First-principles data

[DFT-PBEsol] tetragonal Ta4OsBeSi2 (No. 140): volume = 15 Å3/atom
[r2SCAN+rVV10] trigonal Rb6Ba2Pd (No. 164): volume = 72 Å3/atom
[hybrid DFT (HSE06)] monoclinic CsInWO4Br2 (No. 12): volume = 25 Å3/atom
[DFT (r2SCAN)] trigonal Li2Ba3Zr(PO4)4 (No. 143): volume = 14 Å3/atom
[r2SCAN+D4] orthorhombic Hg2Se (No. 63): volume = 28 Å3/atom
[DFT (r2SCAN)] orthorhombic Ta2Ge (No. 62): volume = 17 Å3/atom
[hybrid DFT (HSE06)] orthorhombic LiAlWMo2O8 (No. 36): volume = 10 Å3/atom
[DFT (r2SCAN)] cubic Sc4Ru3Al (No. 229): volume = 17 Å3/atom
[r2SCAN+rVV10] Rb2PbGe (C2): volume = 40 Å3/atom
[r2SCAN+rVV10] In4As3P (Pmm2): volume = 27 Å3/atom
[DFT (r2SCAN)] trigonal CaMg2P2 (No. 164): volume = 21 Å3/atom
[DFT (r2SCAN)] cubic Sc3Cu3Sb4 (No. 220): volume = 20 Å3/atom
[rev-vdW-DF2] Ba3BiC3H3TeIF6 (P3), no spin: volume = 19 Å3/atom
[DFT (r2SCAN)] hexagonal Fe6Si2B (No. 189): volume = 11 Å3/atom
[DFT (r2SCAN)] orthorhombic MgOsSe4 (No. 33): volume = 20 Å3/atom
[DFT (r2SCAN)] CrB-type calcium monosilicide: volume = 24 Å3/atom [expt.: volume 24.22 Å³/atom (diffraction)]
[r2SCAN+U] monoclinic Na2AgCu3O6 (No. 12): volume = 12 Å3/atom
[r2SCAN+rVV10] orthorhombic InGaGeAs2 (No. 44): volume = 25 Å3/atom
[r2SCANh] rhombohedral Rb4Hf4Ge3O16 (No. 160): volume = 21 Å3/atom
[DFT (r2SCAN)] monoclinic Sm2GeO5 (No. 14): volume = 14 Å3/atom
[hybrid DFT (HSE06)] monoclinic Sn2OF2 (No. 12): volume = 20 Å3/atom [expt.: volume 18.87 Å³/atom (diffraction)]
[DFT (r2SCAN)] Cs4Pt (Cmcm): volume = 80 Å3/atom
[DFT (r2SCAN)] Ca2Tm6CP6 (Fm-3m): volume = 23 Å3/atom
[DFT (r2SCAN)] DyFe4Te4 (Cmmm): volume = 23 Å3/atom
[r2SCAN+rVV10] hexagonal AgNbMo2Te6 (No. 193): volume = 26 Å3/atom
[DFT (r2SCAN)] tetragonal MnPd9 (No. 83): volume = 15 Å3/atom
[hybrid DFT (HSE06)] rhombohedral Mg2AlTaO6 (No. 146): volume = 10 Å3/atom
[DFT (r2SCAN)] tetragonal Sr2AgCd2V3O12 (No. 142): volume = 14 Å3/atom
[DFT (r2SCAN)] AlB2-type LuB2 (P6/mmm): volume = 11 Å3/atom [expt.: volume 11.26 Å³/atom (diffraction)]
[hybrid DFT (HSE06)] cubic W4Re3Ru (No. 229): volume = 15 Å3/atom
[HSEsol] orthorhombic LiBiS2 (No. 63): volume = 22 Å3/atom
[DFT (r2SCAN)] β-LiPb (Pm-3m): volume = 22 Å3/atom [expt.: volume 21.84 Å³/atom (diffraction)]